When AlRu in R-3m is calculated with PBEsol, the volume per atom is 13.2 A^3/atom. As measured, AlRu (Pm-3m) has a volume of 13.39 Å³/atom (diffraction).

We ran r2SCAN+D3(BJ) on W3MoS2Se6 in P3m1 (+1.5% biaxial strain in the (0001) plane) and found that its volume per atom is 20.3 A^3/atom.